Within PET-OMAD-S (machine-learned potential), monoclinic InTl3K2I6 [C2] is found to have an energy of formation of -0.97 eV per atom.

rhombohedral zinc metasilicate [R3c] was studied in DD-r2SCANH, where its computed band gap equals 7.31 eV.

Within PBEsol, triclinic Rb2SiSe3 [P-1] is found to have a mean electron mass of 0.90 electron masses.

Within PBEsol, Zn2C3 [C2/m] is found to have a computed band gap of 0.41 eV.

delafossite CuAlO2 [R-3m] was studied in BEEF-vdW, where its lowest optical phonon at the zone centre (negative if imaginary) equals 149.9 cm⁻¹.

cubic Na3SH [Pm-3m] was studied in PBEsol (remark: doubtful; without LO-TO splitting), where its top optical phonon equals 939 cm⁻¹.

Within r2SCAN, orthorhombic WZr2Si6 [C222] (remark: without LO-TO splitting) is found to have a top optical phonon of 404 cm⁻¹.

Within PBEsol, hexagonal NiTaP [P-6m2] (in the unit cell of HfNiP) is found to have a net moment of 0.00 μB per atom.

Within PET-OMat-S (machine-learned potential), tetragonal AlMnSi [I4mm] (remark: without LO-TO splitting) is found to have a top optical phonon of 493 cm⁻¹.

Within r2SCAN+rVV10, rock-salt PbTe [Fm-3m] is found to have a volume of 34.3 Å³ per atom. Measurements on PbTe (Fm-3m) find a volume of 33.60 Å³/atom (diffraction).

monoclinic TaZr2CN [C2] was studied in MACE-MPA-0 (machine-learned potential), where its energy of formation equals -1.00 eV per atom.

Within SevenNet-0 (machine-learned potential), tetragonal IrCoLaGe2 [I-4m2] is found to have an energy of formation of -0.72 eV per atom.

VS2 [P63/mmc] (on the lattice of NbS2) was studied in r2SCAN+D3(BJ) (remark: without LO-TO splitting), where its top optical phonon equals 390 cm⁻¹. Measurements on unstrained VS2 (P-3m1) find a highest zone-centre phonon of 390 cm⁻¹ (powder, 5 K, far-infrared absorption in a CsI pellet).

tetragonal ordered Ba0.5Ca0.5WO4 [I-4] was studied in r2SCAN, where its highest zone-centre vibration of the computed cell equals 938.5 cm⁻¹ and its energy of mixing from CaWO4 and BaWO4 in the I41/a structure equals 36.88 meV/atom.

orthorhombic ordered Ga0.75Al0.25P0.25As0.75 [Pmm2] (+3% (001) biaxial strain) was studied in r2SCAN, where its lowest optical phonon at the zone centre (negative if imaginary) equals 74.71 cm⁻¹.

orthorhombic antimony(III) oxide fluoride [Pna21] was studied in revPBE0, where its computed smallest direct gap equals 5.798 eV.

Within HSEsol, orthorhombic Zr2CaTeO8 [Cmmm] (+1.5% (001) biaxial strain) (remark: without LO-TO splitting) is found to have a top optical phonon of 799 cm⁻¹.

Within HSE06, rhombohedral ordered Mg0.5Cd0.5S [R-3m] is found to have a computed smallest direct gap of 2.556 eV.

Within rVV10, Sn4Te5S [C2/m] is found to have a bulk modulus of 37 GPa.

Within HSE06, tetragonal In2AuSrGe [I4mm] (+0.5% [110] uniaxial strain) is found to have a density of states within about 0.2 eV of the Fermi level of 0.218 states/eV per atom, an energy relative to the unstrained cell of 0.135 meV/atom and a uniaxial stress, positive in tension of 0.373 GPa.

Within LDA, trigonal MoTiReS6 [P3m1] is found to have a computed band gap of 0.00 eV.

trigonal W4HfSe10 [P-3m1] was studied in rVV10, where its density of states within about 0.4 eV of the Fermi level equals 0.495 states/eV per atom.

monoclinic ordered Cd0.5Hg0.25Zn0.25Se [Cm] (+0.8% (001) biaxial strain) was studied in PBEsol, where its volume equals 26.9 Å³ per atom.

monoclinic BiLaNa2Te3S [Pm] was studied in r2SCAN, where its mean electron mass equals 0.29 electron masses.

Within r2SCAN+rVV10, orthorhombic CuNCO [Cmcm] (remark: doubtful: it includes the strain energy of another functional's geometry) is found to have an energy of formation of 0.31 eV per atom.

pyrite-type cobalt phosphosulphide was studied in r2SCAN, where its density equals 5.132 g/cm³, its mean distance to the nearest neighbour equals 2.183 Å, its lattice constant a equals 5.404 Å and its mean distance from S to its 4 nearest neighbours equals 2.241 Å. As measured, CoPS (pyrite-type derivative, tetragonal) has a density of 5.08 g/cm³ (298 K, X-ray density).

Within HSE06, Rh7Ga [Fm-3m] (+0.8% uniaxial strain along [001]) is found to have a density of states within about 0.2 eV of the Fermi level of 0.807 states/eV per atom, an energy relative to the unstrained cell of 0.683 meV/atom and a uniaxial stress, positive in tension of 2.021 GPa.

tetragonal Ga6NbTi [P4/mmm] (in the unit cell of TiNbAl6) was studied in r2SCAN, where its resistivity from phonons at 300 K (in the basal plane) equals 20.77 μΩ cm, its resistivity from phonons at 300 K (along c) equals 23.91 μΩ cm, its electron-phonon coupling constant λ equals 0.172 and its electrons' mean free path at 300 K equals 12.79 nm.

Within PBEsol+DMFT, rhombohedral GaNiF6 [R-3] is found to have a largest lasting moment of a d shell in the paramagnet of 2.815 μB and a largest instantaneous moment of a d shell of 2.844 μB.

rhombohedral InKC2O6 [R-3] was studied in PBEsol, where its elastic constant C33 equals 51.44 GPa, its elastic constant C44 equals 18.37 GPa, its Poisson's ratio (Hill average) equals 0.300, its longitudinal speed of sound in a polycrystal equals 4.936 km/s, its transverse speed of sound in a polycrystal equals 2.640 km/s and its elastic Debye temperature equals 371.6 K.

Within rVV10, trigonal Pt2TaS3Se3 [P3m1] is found to have an elastic constant C33 of 38.24 GPa, an elastic constant C44 of 17.01 GPa and a Poisson's ratio (Hill average) of 0.261.

Within HISS, orthorhombic AgRbH2I4 [I222] is found to have a computed smallest direct gap of 4.369 eV.